Ti5Ge3 [P63/mcm] by r²SCAN => volume per atom 16.0 Å^3/atom [expt.: volume 16.06 Å³/atom (diffraction)]